Simulation summary

ScNiB2 (scandium nickel boride) (Pnma) was studied in DFT-r2SCAN, where its lowest principal value of ρe-ph at 300 K from r2SCAN with any correction for spin-orbit interaction equals 16.83 micro-ohm cm.

Within DFT-r2SCAN, the (111) surface of TaW (Pm-3m) is found to have a surface formation energy of 3.53 J/m^2.

Within DFT-r2SCAN, Be2GeSiP4 (I-4) is found to have a λ (r2SCAN, 0.1 holes/atom) of 0.44, a logarithmic average phonon frequency ω_log at 0.1 holes per atom in r2SCAN of 33.2 meV, a r2SCAN-based critical temperature for superconductivity in anisotropic theory under p-type doping of 0.1 holes per atom of 2.2 K and a r2SCAN-calculated critical temperature for superconductivity at a hole doping level of 0.1 per atom of 2.2 K.

Within TASK, Zn4Si2O7(OH)2·H2O (Imm2) is found to have a theoretical VBM–CBM gap of 5.38 eV.

Within r²SCAN, with independent particles, BaNi10P6 (barium nickel phosphide) (Cmce) is found to have a film extinction coefficient at 365 nm of 1.91 and a n (film, λ = 365 nm) of 2.15.

MgCd2Te3 (magnesium cadmium telluride) (Imm2) was studied in r²SCAN+rVV10, where its density ρ equals 5.12 g/cm^3, its energy relative to the most stable decomposition products equals 2 meV/atom and its cohesive energy equals 2.68 eV/atom.

Within r²SCAN, of the electrons alone, at long wavelengths, MgZn2S3 (magnesium zinc sulfide) (Cmc21) is found to have a birefringence magnitude of 0.026 and a refractive index of 2.183.

Ta7W intermetallic (R-3m) was studied in r²SCAN+rVV10, where its bulk modulus B equals 217 GPa.

Within DFT-r2SCAN, sigma-phase Ta2Al is found to have a charge-current spin polarization Pj (majority spin positive) of 0.00 %, a smallest unscreened plasma frequency for any polarisation direction of 2.12 eV, an intraband plasma frequency maximised over crystal directions of 2.58 eV, a resistivity scaling figure of merit ρ0 × λ of 25.8 10⁻¹⁶ Ω m², a ρλ figure of merit along the optimum axis of 20.8 10⁻¹⁶ Ω m² and a ρ0λ along the worst transport axis of 29.3 10⁻¹⁶ Ω m².

D023-ZrGa3 was studied in DFT (LDA), where its G-modulus equals 82 GPa and its E-modulus equals 199 GPa.

KCuTe (potassium copper telluride) (P63/mmc) was studied in DFT-r2SCAN, where its electronic dielectric constant equals 6.52, its frequency of the lowest-lying optic mode at the zone centre equals 42 cm^-1, its frequency of the highest optical mode at the Γ point (LO–TO splitting included) equals 190 cm^-1, its wavenumber of the lowest infrared-active vibration equals 99 cm^-1 and its static birefringence Δn(0) equals 0.775.

ZnInAlO4 (zinc indium aluminum oxide) (Cmcm) was studied in DFT-HSE06, where its theoretical lowest direct bandgap equals 3.53 eV, its theoretical band gap in the presence of spin-orbit coupling equals 3.35 eV, its density ρ equals 5.59 g/cm^3 and its energy relative to the most stable decomposition products equals 94 meV/atom.

Within r²SCAN+rVV10, GdPt2Si2 (gadolinium platinum silicide) (P4/nmm) (remark: the magnetic order is undecided) is found to have a largest atom-resolved magnetic moment of 7.09 μ_B, a saturation magnetisation μ_0M_s of 0.00 T, a Fermi-level spin polarization magnitude of 0.00 % and a magnetic energy difference ΔE = E_other − EFM (lowest-energy other order) of -2 meV per magnetic atom.

Zn5Se4S (I-4) was studied in DFT-HSE06, where its theoretical VBM–CBM gap equals 2.50 eV. In the lab, ZnS0.2Se0.8 (P63mc) shows a band gap of 2.84 eV (nanostructure, UV-vis absorption edge).

Within DFT-HSE06, Rb2Sn3O7 (Pnma) is found to have a theoretical lowest direct bandgap of 3.45 eV, a theoretical band gap in the presence of spin-orbit coupling of 3.45 eV, a density ρ of 5.97 g/cm^3 and an energy relative to the most stable decomposition products of -31 meV/atom.

kagome Fe3Sn2 was studied in DFT-r2SCAN, where its density ρ equals 8.22 g/cm^3, its energy relative to the most stable decomposition products equals 74 meV/atom, its cohesive energy equals 4.01 eV/atom and its N(EF) equals 0.56 per eV per atom.

Within r²SCAN+rVV10, CuAlSnSe4 (copper aluminum tin selenide) (I-4) is found to have a formation energy of -0.60 eV/atom.

Within DFT-PBEsol, the (010) surface plane of La5Bi4Se (lanthanum bismuth selenide) (Immm) is found to have a surface formation energy of 0.52 J/m^2.

Within a calculation of effective masses (r²SCAN on HSE06's structure, without spin-orbit coupling), Zn3BeO4 (zinc beryllium oxide) (I-42m) is found to have an electron DOS mass of 0.29 m₀, a DOS effective mass md* for holes of 3.12 m₀, a mean hole effective mass mh* of 1.70 m₀, a smallest splitting between the lowest and next conduction bands near the conduction band minimum of 3.91 eV, an electron effective mass in the lightest direction of 0.29 m₀ and a maximum directional electron effective mass of 0.30 m₀.

Within DFT-r2SCAN, MgHgSn2As4 (magnesium mercury tin arsenide) (I-4) is found to have a formation energy of -0.23 eV/atom.

V10In6C (vanadium indium carbide) (P-31m) was studied in DFT-r2SCAN (remark: the magnetic order is undecided), where its largest atom-resolved magnetic moment equals 2.04 μ_B, its saturation magnetisation μ_0M_s equals 0.05 T and its Fermi-level spin polarization magnitude equals 0.00 %.

Hf5VSi4 (hafnium vanadium silicide) (P4/m) was studied in DFT-r2SCAN, where its bulk modulus B equals 151 GPa.

Within r²SCAN's bands fitted to HSE06's (with spin-orbit coupling), Ba2GeAs2 (P21/c) is found to have an input bandgap (HSE06+SOC) of 0.91 eV.

Within DFT-r2SCAN, SrAlRuO5 (strontium aluminum ruthenium oxide) (C2/c) is found to have a 58.4 nm reflectivity calculated with time-dependent DFT of 5.9 %, a 30.4 nm reflectivity calculated with time-dependent DFT of 1.24 %, a TDDFT absorption depth at 58.4 nm of 9.3 nm and a TDDFT absorption depth at 30.4 nm of 18.1 nm.